| Formula | Symmetry | measured | Method | Remark | Mean atomic volume [Å^3/atom] |
|---|---|---|---|---|---|
| monoclinic selenium disulfide | C2 | - | PET-OMAD-S+D3(BJ) (machine-learned potential) | doubtful: it relaxed to a cell whose proportions differ from the given one's by over 8% | 21 |
| monoclinic Mg3ZnGe4O12 | C2 | - | PBEsol | - | 11 |
| tetragonal LaAuSb2 | P4/nmm | volume 25.66 Å³/atom (diffraction) | PET-OMat-S (machine-learned potential) | - | 26 |
| pyrochlore Bi2Sn2O7 | Fd-3m | - | PBE | - | 14 |
| tetragonal ZrSn3O8 | I-42m | - | rigid-ion Morse (force field) | - | 11 |
| rhombohedral Zr2Ta3 | R-3m | - | PBEsol | - | 19 |
| cubic Al3InN4 | P-43m | - | PBEsol | - | 12 |
| hexagonal niobium diboride | - | - | r²SCAN | - | 9 |
| rhombohedral RhPt | R-3m | - | PBEsol | - | 14 |
| minrecordite CaZnC2O6 | - | - | PET-OMAD-S (machine-learned potential) | - | 11 |
| Na4ZrCO6 | C2 | - | PET-MAD-S 1.6+D3(BJ) (machine-learned potential) | - | 14 |
| Cd3Ag3In2 | Fmmm | - | SevenNet-0 (machine-learned potential) | - | 21 |
| orthorhombic MgAl | Pmma | - | MACE-MPA-0 (machine-learned potential) | - | 19 |
| CsCl-type MgAu | - | volume 17.48 Å³/atom (diffraction) | PET-MAD-S 1.6 (machine-learned potential) | - | 18 |
| cubic ZrPdSn | F-43m | volume 21.05 Å³/atom (diffraction) | r²SCAN | - | 21 |
| monoclinic HfZr3Si2N8 | Pm | - | PET-OMat-S+D3(BJ) (machine-learned potential) | - | 14 |